r²SCANh predicts that Hg2 Te3 Zn1 (Cc) has an average volume per atom of 32.7 Å³/atom.
r²SCAN+rVV10 predicts that Sr2Au2Bi (P4/mbm) has a ΔEf of -0.80 eV/atom.
r²SCAN+U predicts that a (2-1-16)-oriented Mg1 O6 Ti3 surface (R-3) has an E_ads(H2O) on a metal or metalloid ion of -1.45 eV, an E_ads(CO) on a metal or metalloid ion of -0.86 eV and an adsorption energy difference (CO minus H2O) at a metal or metalloid cation site of 0.59 eV.
derived from HSE06, and from the study of self-trapping (r²SCAN+rVV10, with the carrier's self-interaction removed), with any spin-orbit correction gives Ba2 I6 Sr1 (P-62m) a computed band gap (including any spin-orbit correction) minus the self-trapped hole level depth of 1.93 eV.
r2SCAN gives a (10-10)-oriented Au7 Ba12 Ca1 surface (R-3) an E_surf of 0.44 J/m2.
r2SCAN predicts that O4 Rb5 Y1 (Pmmn) has an average volume per atom of 25.1 Å³/atom.
G0W0 with spin-orbit coupling predicts that Ag2 In2 S1 Se3 (C2) has a computed band-gap energy of 1.17 eV.
r²SCAN+U gives Cr1 Na2 O4 (Cmcm) a shear modulus of 22 GPa and a modulus of elasticity of 57 GPa.
r2SCAN predicts that Bi15 Lu1 O64 V16 (I-4m2) (spin-unpolarized) has an average volume per atom of 14.2 Å³/atom.
r2SCAN gives a (0001)-oriented N4 Sc4 Zr1 surface (R-3m) a work function of 4.58 eV.
G0W0@r²SCAN predicts that corundum-type Mg4Ta2O9 (start: r²SCAN) has a lowest direct QP gap from one-shot GW starting from r2SCAN of 6.94 eV and an Eg,dir − Eg (G0W0 on r2SCAN) of 0.00 eV.
r²SCAN+rVV10 gives a (23-50)-oriented Ba1 Mo3 Te3 surface (P6_3/m) (remark: perhaps lowered by a distortion) an E_surf of 0.58 J/m2.
HSE06 predicts that Mg1 Nb2 O6 (P2_1/c) has an average volume per atom of 11.4 Å³/atom. In the lab, Mg1 Nb2 O6 (Pbcn) shows a volume of 11.31 Å³/atom (diffraction).
HSE06 gives Mo1 O6 Sc2 (P321) a computed lowest direct bandgap of 3.78 eV and a computed SOC-corrected band gap of 3.65 eV.
r²SCAN+rVV10 gives Ag8 Cr1 Hg7 Sb8 Se16 (P1) (remark: the magnetic order is undecided) a magnetization M of 0.10 μB per atom.
r²SCANh gives In1 N48 Sc15 W16 (R3) a computed SOC-corrected band gap of 2.36 eV, a mass per unit volume of 7.93 g cm⁻³ and an energy above the convex hull of competing phases of 66 meV per atom.
r2SCAN predicts that the (110) surface of Mg2CdTe3 (Cmc21) has an ionization potential (IP) of 6.03 eV.
r2SCAN predicts that Mn1 P2 V1 (P-3m1) has an average volume per atom of 14.1 Å³/atom.
r2SCAN gives Ba1 Ga1 Ge1 (P6_3/mmc) an average volume per atom of 27.9 Å³/atom.
the study of adsorption in HSE06+D4 (starting from r²SCAN's structures) predicts that a (0001)-oriented C4 Zr5 surface (R-3m) has an energy change on hydrogen adsorption using the HSE06 hybrid functional with Grimme's D4 dispersion of -1.39 eV, an energy change on chlorine adsorption using the HSE06 hybrid functional with Grimme's D4 dispersion of -3.20 eV and a HSE06+D4 adsorption energy difference (H minus Cl) of 1.82 eV.
r2SCAN gives Hf15 O32 V1 (P1) a mass per unit volume of 10.11 g cm⁻³, an energy above the convex hull of competing phases of 37 meV per atom and an atomisation energy per atom of 7.67 eV/atom.
BEEF-vdW, on RPBE's structures gives a (100)-oriented Al1 Nb6 Ta1 surface (Pm-3) a CO adsorption energy (BEEF-vdW) of -2.18 eV.
HSE06 gives AgHg2GaSe4 (I-42m) a ΔEf of -0.45 eV/atom.
r2SCAN gives RbCu2VS4 (Ama2) an electron density-of-states effective mass of 7.06 mₑ, a hole density-of-states effective mass of 2.87 mₑ, a smallest vertical gap to the next band up among states near the conduction band edge of 0.00 eV, an electron effective mass in the lightest direction of 2.67 mₑ, an effective electron mass mn* in the direction of largest mass of 13.62 mₑ and a magnitude of the exchange splitting of the conduction band edge of 0.00 eV.
r²SCANh predicts that Mg16 P32 Sn15 Zr1 (I-4) has a computed SOC-corrected band gap of 2.14 eV, a mass per unit volume of 3.39 g cm⁻³ and an energy above the convex hull of competing phases of 25 meV per atom.
RPBE gives As3 Ge1 In1 Zn1 (Cm) (remark: −0.27 eV on another face) a hydrogen adsorption energy calculated with the RPBE functional of 0.21 eV.
r2SCAN gives La3 O18 Si6 V1 (P1) (remark: the magnetic order is undecided) a magnetization M of 0.07 μB per atom.
a hydrogen-like model (on r²SCAN's band mass) predicts that Tl on Cd's site in Cd3BeO4 (Pmn21) (remark: a hydrogen-like estimate) has a donor CTL below the CB minimum of 0.03 eV and an ionization energy of the deepest defect level, measured from the nearer band edge of 0.03 eV.
r²SCAN+rVV10 gives a (101)-oriented Sc2 Si1 Te1 surface (I4_1/amd) an E_surf of 0.86 J/m2.
DD-RSH-CAM, as a correction to r²SCAN+rVV10 gives the (110) surface of K3AlF6 (Fm-3m) (remark: about 0.9 eV less on a face of like energy; a learned potential puts a cut that couldn't be used 0.05 J/m² lower; the crystal distorts in a learned potential) an E_vac − E_VBM (DD-RSH-CAM) of 12.58 eV and a depth of the DD-RSH-CAM conduction band minimum below the vacuum level of -0.94 eV.
r2SCAN gives Ag1 I1 (F-43m) a ΔEf of -0.31 eV/atom. In the lab, it shows a formation enthalpy of -14.91 kcal/mol, or -0.3233 eV/atom (zinc blende (γ)).
RPBE predicts that a (0001)-oriented Sb3 Sn1 surface (R-3m) has a hydrogen adsorption energy calculated with the RPBE functional of 0.245 eV, an energy of adsorption of CO (GGA-RPBE) of -0.01 eV and a RPBE ΔΔE_ads (H − CO) of 0.25 eV.